Calculated properties

SrPb2F6 (space group Immm), neutral F vacancy (10-fold site), 36-atom cell by PBEsol+D3(BJ) -> theoretical widest gap in the density of states around E_F 3.125 eV, theoretical gap between the highest occupied and lowest unoccupied levels 0.486 eV
beta-gallium(II) selenide (space group P6₃/mmc) by LDA -> theoretical widest gap in the density of states around E_F 0.756 eV, theoretical gap between the highest occupied and lowest unoccupied levels 0.756 eV; vs experiment: band gap = 1.94 eV (photoconductivity onset)
ZnAl2O4 spinel (space group Fd-3m), Ru substituting for Zn, 1 in 4 by r2SCAN (remark: doubtful) -> theoretical widest gap in the density of states around E_F 0.724 eV
titanite-type CaGe₂O₅ (space group C2/c), iridium replacing calcium, 1 out of 4 by PBEsol (remark: doubtful) -> theoretical widest gap in the density of states around E_F 1.416 eV
Zn₂CrAl₃O₈ (space group R-3m) by r2SCAN+rVV10 -> theoretical widest gap in the density of states around E_F 3.217 eV, theoretical gap between the highest occupied and lowest unoccupied levels 3.217 eV
Mg₃CdS₄ (space group P-43m) by HSE06 -> theoretical widest gap in the density of states around E_F 3.767 eV, theoretical gap between the highest occupied and lowest unoccupied levels 3.767 eV
RbLiCl2 (space group Cmcm) by GW (G₀W₀@r2SCAN) -> theoretical widest gap in the density of states around E_F 8.130 eV, theoretical gap between the highest occupied and lowest unoccupied levels 8.130 eV
WAlO₄ (space group C2/m), rhodium replacing aluminum, 1 out of 6 by DSH -> theoretical widest gap in the density of states around E_F 2.560 eV, theoretical gap between the highest occupied and lowest unoccupied levels 2.560 eV
KMgAuSe₂ (space group P2/c) by HISS+SOC -> theoretical widest gap in the density of states around E_F 3.248 eV, theoretical gap between the highest occupied and lowest unoccupied levels 3.248 eV
Mg₃Sn₅O₈ (space group P4mm), thallium replacing tin (site 1 of 4), 1 out of 10 by optB88-vdW -> theoretical widest gap in the density of states around E_F 1.119 eV, theoretical gap between the highest occupied and lowest unoccupied levels 0.000 eV
stannite Cu₂CdGeTe₄, chromium replacing copper, 1 out of 8 by HSE06 -> theoretical widest gap in the density of states around E_F 0.317 eV, theoretical gap between the highest occupied and lowest unoccupied levels 0.285 eV, total magnetization of the cell 4.998 Bohr magnetons, maximum site-projected spin moment 4.062 Bohr magnetons
LaAg₅F₈ (space group I-4m2) by PBEsol -> theoretical widest gap in the density of states around E_F 0.959 eV, theoretical gap between the highest occupied and lowest unoccupied levels 0.959 eV
MgMnBi₂S₄Br₂ (space group C2/m) by LDA (remark: not the ground state) -> theoretical widest gap in the density of states around E_F 0.795 eV, theoretical gap between the highest occupied and lowest unoccupied levels 0.795 eV
tetragonal scheelite BVO by HSE06 -> theoretical widest gap in the density of states around E_F 3.298 eV, theoretical gap between the highest occupied and lowest unoccupied levels 3.298 eV
MgSnZn₂O₄ (space group Cm), cadmium replacing zinc (site 2 of 2), 1 out of 8 by HSE06 -> theoretical widest gap in the density of states around E_F 1.994 eV, theoretical gap between the highest occupied and lowest unoccupied levels 1.994 eV
Li₂PbGeS₃Se (space group Cm), neutral antisite germanium on the lead sublattice, 32-atom supercell by GW (G₀W₀@r2SCAN) -> theoretical widest gap in the density of states around E_F 2.776 eV, theoretical gap between the highest occupied and lowest unoccupied levels 2.776 eV